Calculated properties

crystal	space group	case	lab value	method	result
orthorhombic MgPb2SSe2	Imm2, no. 44	lattice parameters set to Pb2CdSSe2 values	-	vdW-DF3-opt2	calculated smallest direct gap 1.199 eV
wolframite indium tantalate	-	uniaxially strained by -0.5% along [010]	-	HISS	calculated smallest direct gap 6.381 eV
trigonal Mg4Hg2SeTe5	P3m1, no. 156	uniaxially strained by -0.8% along [11-20]	-	WC	calculated smallest direct gap 0.183 eV
monoclinic Al2Si2O7	C2/m, no. 12	-	-	DFT-HSE06	calculated smallest direct gap 7.353 eV
monoclinic CaGe3S4	Pm, no. 6	ε_biax = -2.4% in the (010) plane	-	BEEF-vdW	calculated smallest direct gap 0.872 eV
cubic Cs3SeO4F	P-43m, no. 215	lattice parameters set to Cs3TeO4F values	-	DFT-HSE06	calculated smallest direct gap 5.712 eV
rhombohedral Cd2SrTeO6	R-3, no. 148	-	-	DFT-HSE06	calculated smallest direct gap 3.349 eV; shear modulus (Hill average) 61.36 GPa; Young's modulus (Hill average) 157.4 GPa; elastic constant C11 222.5 GPa; elastic constant C12 91.45 GPa; elastic constant C13 68.37 GPa
tetragonal ordered CuIn0.5Al0.5Se2	I-42m, no. 121	-	-	PBE0	calculated smallest direct gap 1.864 eV
PbSnO3	R-3	-	PbSnO3 (Fd-3m): band gap = 2.8 eV (powder, UV-vis diffuse reflectance)	DFT-r2SCAN	calculated smallest direct gap 3.769 eV
orthorhombic scandium(III) selenide	Pnma, no. 62	+4.5% (001) biaxial strain, out-of-plane dimension fixed	unstrained Sc2Se3 (Fddd): band gap = 2.13 eV	PBE0+SOC	calculated smallest direct gap 1.817 eV; energy relative to the unstrained cell 43.79 meV/atom; mean in-plane stress, positive in tension 6.317 GPa
rhombohedral ordered SnS0.4Se0.4Te0.2	R3m, no. 160	lattice parameters set to Pb5S2Se2Te values	-	DFT-HSE06	calculated smallest direct gap 0.495 eV
Hg2Zn5S5Te2	R3m	-	-	DFT-HSE06	calculated smallest direct gap 0.650 eV; hole mass (harmonic mean over directions) 0.317 m_e
tetragonal KHI2	I4/mcm, no. 140	+3% (001) biaxial strain, out-of-plane dimension fixed	-	DFT-PBEsol	calculated smallest direct gap 3.690 eV
RbAlPH	P63mc	-1.5% biaxial strain in the (0001) plane	-	DFT-HSE06	calculated smallest direct gap 3.460 eV; energy relative to the unstrained cell 3.537 meV/atom; mean in-plane stress, positive in tension -1.764 GPa
monoclinic HgLi2GeS2Te2	C2, no. 5	-	-	DFT-PBEsol	calculated smallest direct gap 0.949 eV
In2BP3	I-4m2	+3% uniaxial strain along [001]	-	AM05	calculated smallest direct gap 0.404 eV
cubic lead(II) bromide	Fm-3m, no. 225	-	PbBr2 (Pnma): band gap = 4.23 eV (from exciton spectrum)	DFT-HSE06	calculated smallest direct gap 3.869 eV
CuAu-type copper indium sulfide	-	-	CuInS2 (I-42d): band gap = 1.5 eV (optical absorption and thermoreflectance)	revPBE0	calculated smallest direct gap 1.863 eV
BeSe	P42/mnm	-	BeSe (zincblende, F-43m): smallest direct gap = 5.5 eV (direct gap at zone centre)	DFT-HSE06	calculated smallest direct gap 4.313 eV
hexagonal Zn3SeTe2	P63mc, no. 186	-	-	evGW0@r²SCAN	calculated smallest direct gap 1.907 eV
chalcopyrite ZnSnAs2	I-42d	+1% biaxial strain in the (001) plane	unstrained ZnSnAs2 (I-42d): band gap = 0.67 eV	evGW@r²SCAN	calculated smallest direct gap 0.551 eV
rhombohedral ordered Sc0.5In0.25Ga0.25N	R3m, no. 160	uniaxially strained by +1.6% along [0001]	-	DFT-r2SCAN	calculated smallest direct gap 1.744 eV
monoclinic ThLaN2I	P21/m, no. 11	at a pressure of 1 GPa	-	DFT-HSE06	calculated smallest direct gap 3.304 eV
monoclinic Sn3CdCaO8	Cm, no. 8	-	-	B3LYP	calculated smallest direct gap 4.011 eV